Computed values

crystal  symmetry  case  functional  remark  result  observed
1T-HfSe$_{2}$  P$\bar{3}$m1, No. 164  -  WC  -  calculated smallest direct gap 1.360 eV  smallest direct gap 2.02 eV (1T, reflectivity)
NiPtGeSi  P2$_{1}$/m, No. 11  (010) surface plane, 7.1-Å-thick slab  DFT-r2SCAN  -  mean density of states in a window of roughly ±0.2 eV centred on E$_{F}$ 0.493 states/eV per atom  -
black As  -  two-dimensional structure, 3-layer slab  PBE+D3(BJ)  -  work function Φ 4.3 eV  As (R-3m): work function 4.8 eV
VNbO4  I41md  -  DFT-r2SCAN  -  mean density of states in a window of roughly ±0.4 eV centred on E$_{F}$ 0.177 states/eV per atom; spin polarisation of the electronic states near the Fermi level 99.16 %; largest local magnetic moment (spin contribution) 1.467 Bohr magnetons  -
Ga4As2BrCl  Pm  -  DFT-PBEsol  -  calculated bandgap energy 0.7 eV  -
MoTaSe$_{2}$Te$_{2}$  P3m1, No. 156  neutral H interstitial, 24-atom supercell, referenced to the pure elements  r2SCAN+rVV10  -  formation energy -0.9 eV  -
SnRuBa$_{2}$O$_{6}$  Fm$\bar{3}$m, No. 225  -  DFT-PBE  -  total magnetic moment per atom 0.2 μ_B/atom  -
Cr2O2BrCl  -  sheet  DFT-PBEsol  -  average nearest-neighbour interatomic distance 2.102 Å; thickness between the outermost atoms 5.373 Å; lattice parameter along the a axis 4.994 Å; b-axis lattice constant 4.994 Å; mean nearest-neighbour (NN) distance of bromine for a coordination number of 2 2.452 Å; mean nearest-neighbour (NN) distance of chlorine for a coordination number of 2 2.304 Å  -
Sr6Ca5La3  Pm  -  DFT-PBEsol  -  density 3.119 g/cm3; average nearest-neighbour interatomic distance 3.863 Å; lattice parameter along the a axis 6.884 Å; b-axis lattice constant 3.893 Å; unit-cell parameter c 22.81 Å; β (conventional cell) 95.39 degrees  -
beta-pyrochlore Os$_{2}$CsO$_{6}$  -  neutral Cs monovacancy, 36-atom supercell, referenced to the pure elements  rev-vdW-DF2  doubtful: it includes the strain energy of another functional's geometry  formation energy 4.2 eV  -
ordered In$_{0.5}$Al$_{0.5}$Sb  P$\bar{4}$m2, No. 115  -  PET-MAD-S 1.6+D3(BJ) (machine-learned potential)  -  V/N 32 Å³ per atom  -
AlNiMnSi  F$\bar{4}$3m, No. 216  (110) surface plane, 4.0-Å-thick slab  DFT-PBE  -  average nearest-neighbour interatomic distance 2.423 Å; film thickness measured between the outermost atomic centers 2.611 Å; smallest interatomic separation 2.377 Å  -
rock-salt LaSe  Fm$\bar{3}$m, No. 225  (001) surface plane, 12.2-Å-thick slab  BLYP  -  calculated bandgap energy 0.0 eV  bulk LaSe (NaCl type, Fm-3m): band gap 0 eV (a metal, no gap)
SbGaSe$_{2}$Te  Cm, No. 8  -  rev-vdW-DF2  -  mean density of states in a window of roughly ±0.2 eV centred on E$_{F}$ 0.185 states/eV per atom  -
SrCl$_{2}$  -  thin film exposing the (010) face, film thickness ~13 Å  DFT-PBEsol  -  electron affinity (EA) 2.5 eV  -
SnZrS$_{4}$  P2/m, No. 10  two-dimensional structure, 2-layer slab  rev-vdW-DF2  -  cleavage energy E$_{cl}$ 0.4 J/m^2  -